Computed values

## chalcopyrite zinc tin phosphide [I-42d]
r2SCAN+rVV10 results
enthalpy of formation: -0.26 eV atom⁻¹
experimental value: formation enthalpy = -86.6 kJ/mol, or -0.224 eV/atom

## FeNi24Ga7 [Pm-3m], interstitial H
r²SCAN results
binding energy of an extra hydrogen atom to the host lattice: 0.27 eV
excess volume of the cell with one added H atom over the pristine cell: 1.9 Å3
change in total cell magnetisation on addition of one hydrogen atom: -0.69 μB
net magnetic moment reduction caused by one added H atom: 0.69 μB

## Mg3In36CrN40 [Pm], (100) surface, no spin
r²SCAN results
surface energy per unit area: 1.02 J/m2

## YAgSb2 [P4/nmm], (112) surface
the study of adsorption in HSE06 (starting from r2SCAN's structures) results
H adsorption energy (HSE06): 0.00 eV
HSE06 adsorption energy of CO: -0.58 eV
atomic hydrogen adsorption energy minus CO adsorption energy with the HSE06 hybrid functional: 0.58 eV

## PbGaF5 [P2_12_12_1]
r²SCAN results
volumetric mass density: 6.68 g/cm3
cohesive energy (E_coh): 4.22 eV atom⁻¹

## Ag8As [I4/mmm]
r²SCAN results
volumetric mass density: 9.91 g/cm3
formation energy ΔEcp relative to the most competing phases: 47 meV per atom
cohesive energy (E_coh): 2.82 eV atom⁻¹
electronic density of states at the Fermi level N(EF): 0.28 per eV per atom

## Cd3SbI3 [Cmc21]
r2SCAN+rVV10 results
net spin moment: 0.00 Bohr magnetons per atom

## zircon-type yttrium arsenate [I4_1/amd]
a search for surface states (r2SCAN) results
theoretical energy range of the band gap covered by surface states: 0.41 eV
theoretical extent of occupied surface states into the band gap: 0.41 eV
theoretical energy depth to which empty surface states extend into the bandgap: 0.00 eV

## (10-1)-oriented Y5GaTe4 surface [C2/c]
RPBE results
RPBE ΔE_ads(*N): -0.87 eV

## Fe7NiAuB8 [Pmmn]
r²SCAN results
volumetric mass density: 8.31 g/cm3
formation energy ΔEcp relative to the most competing phases: 29 meV per atom
cohesive energy (E_coh): 5.53 eV atom⁻¹
electronic density of states at the Fermi level N(EF): 0.41 per eV per atom

## CuAlTe2 [I-42d]
HSE06 results
volume per atom: 27.7 Å3/atom

## (-111)-oriented GdZn7TiV15O48 surface [P1]
r²SCAN results
surface energy per unit area: 0.56 J/m2

## Sr2ScHf2ON4 [R3m]
r²SCAN results
volumetric mass density: 8.00 g/cm3
formation energy ΔEcp relative to the most competing phases: 88 meV per atom
cohesive energy (E_coh): 6.23 eV atom⁻¹
electronic density of states at the Fermi level N(EF): 0.16 per eV per atom

## RbTa7Mo2N10 [P-6m2]
r2SCAN+rVV10 results
enthalpy of formation: -1.15 eV atom⁻¹

## Co2Pt3Ge3 [Pbam], NM calculation
r²SCAN results
volumetric mass density: 13.42 g/cm3
cohesive energy (E_coh): 4.86 eV atom⁻¹
electronic density of states at the Fermi level N(EF): 0.555 per eV per atom

## tungstenite (tungsten disulfide) [P6_3/mmc]
r2SCAN+rVV10 results
volume per atom: 18.1 Å3/atom
experimental value: volume = 17.68 Å³/atom (diffraction)

## Ba3PtZrSe3S3 [Cc], K on Ba's site
the study of a defect (r2SCAN, along one configuration coordinate) results
RT width of the acceptor PL band: 0.39 eV
Huang–Rhys parameter S of the defect center: 21.6

## (10-11)-oriented Ba4Eu4Zn3PtO15 surface [P6_3mc]
r²SCAN results
remark: may be polar
surface energy per unit area: 1.04 J/m2

## Sc2Zr10Ga4C7I [R-3m]
r²SCAN results
volume per atom: 16.6 Å3/atom

## (20-1)-oriented Nb6Si2O11 surface [C2/m]
r²SCAN results
WF: 3.53 eV

## Ti2CuHg [P4/nmm]
r²SCAN results
bulk modulus K: 121 GPa

## Sc12Co2OsSi2Sb [Immm]
r²SCAN results
volumetric mass density: 4.67 g/cm3
cohesive energy (E_coh): 4.86 eV atom⁻¹

## Hg3Zn3Se4S2 [P-42_1m]
r2SCAN+rVV10 results
enthalpy of formation: -0.55 eV atom⁻¹

## ScW3N6 [C2/m], no spin
r²SCAN results
volumetric mass density: 9.43 g/cm3
cohesive energy (E_coh): 6.32 eV atom⁻¹
electronic density of states at the Fermi level N(EF): 0.197 per eV per atom